Simulation summary

ZnK2MgH6 (space group No. 225) by PBEsol+D3(BJ) → highest zone-center phonon frequency of the computed cell 1454 1/cm
ThGeSe (space group No. 139) by r²SCAN → DOS near EF (about ±0.4 eV) 0.194 states/eV per atom, highest zone-center phonon frequency of the computed cell 192.5 1/cm
NaBC (space group P63/mmc), -1.5% biaxial strain in the (0001) plane by r2SCANh → theoretical electronic band gap 1.75 eV
Nb2CN (space group No. 59) by HSE06 → theoretical electronic band gap 0.00 eV
In2Rh (space group No. 123) by HSE06 → mean Fermi velocity ⟨vF⟩ 9.000 10⁵ m/s
GaNi2Si (space group No. 123) by PBEsol (remark: without LO-TO splitting) → highest Γ-point phonon frequency 340 1/cm
strontium stannate (space group No. 148) by PBEsol → atomic volume 14.6 Å3/atom [experiment: SrSnO3 (Pnma): volume 13.13 Å³/atom (diffraction)]
TiHf2S3Se3 (space group No. 146) by MS-B86bl (remark: doubtful: it includes the strain energy of another functional's geometry) → formation energy -1.33 eV per atom
Cu3Ir (space group No. 139) by SOGGA → DOS near EF (about ±0.2 eV) 0.798 states/eV per atom, mean Fermi velocity ⟨vF⟩ 2.397 10⁵ m/s, direction-averaged Drude plasma frequency 3.469 eV, Drude ħω_p (ab-plane component) 3.834 eV, Drude plasma frequency for light polarized along c 2.588 eV, product of resistivity and electron mean free path, averaged over directions 12.37 10⁻¹⁶ Ω m²
Pb2Ta2CGe3 (space group No. 25) by HSE06 → formation energy 0.64 eV per atom
Ti6HfSiC4 (space group P-6m2), on the lattice of Ti6AlSiC4 by HSE12s → DOS near EF (about ±0.4 eV) 0.322 states/eV per atom
K5InO2S (space group P4/mmm) by r²SCAN (remark: without LO-TO splitting) → highest Γ-point phonon frequency 425 1/cm
Mg4IrAgGe2 (space group P-6m2) by PBEsol → minimum optical phonon frequency ω_min at the Γ point (imaginary modes negative) 18.96 1/cm
FeTi3 (space group No. 71) by r2SCAN+rVV10 → atomic volume 14.7 Å3/atom
AlAgSe2O8 (space group No. 12) by r²SCAN (remark: without LO-TO splitting) → highest Γ-point phonon frequency 971 1/cm
PtCu3 (space group No. 221) by LAK → theoretical electronic band gap 0.00 eV [experiment: band gap 0 eV (ordered L1_2, metallic, no gap)]
YRb2SbTe4 (space group No. 10) by r²SCAN → average nearest-neighbor distance at the 6-coordinate Rb site 3.661 angstrom
wurtzite CdTe (space group P63mc), +1.5% biaxial strain in the (11-20) plane by Stillinger-Weber (force field) → atomic volume 35.1 Å3/atom [experiment: unstrained CdTe (F-43m): volume 34.01 Å³/atom (diffraction)]
PtGe2 (space group Fm-3m) by PBEsol → atomic volume 18.0 Å3/atom [experiment: PtGe2 (Pnnm): volume 17.39 Å³/atom (diffraction)]
TiVMo2N2 (space group Imm2) by r2SCAN+SOC → atomic volume 11.4 Å3/atom
Co2NbMg (space group No. 123) by r²SCAN → magnetic moment per atom 0.36 Bohr magnetons per atom
SnAlY (space group No. 187) by HSE06 → bulk modulus 69 GPa
MoGeSi (space group No. 12) by SCAN → DOS near EF (about ±0.2 eV) 0.087 states/eV per atom
GeBi4Te7 (space group P-3m1) by LDA → minimum optical phonon frequency ω_min at the Γ point (imaginary modes negative) 19.01 1/cm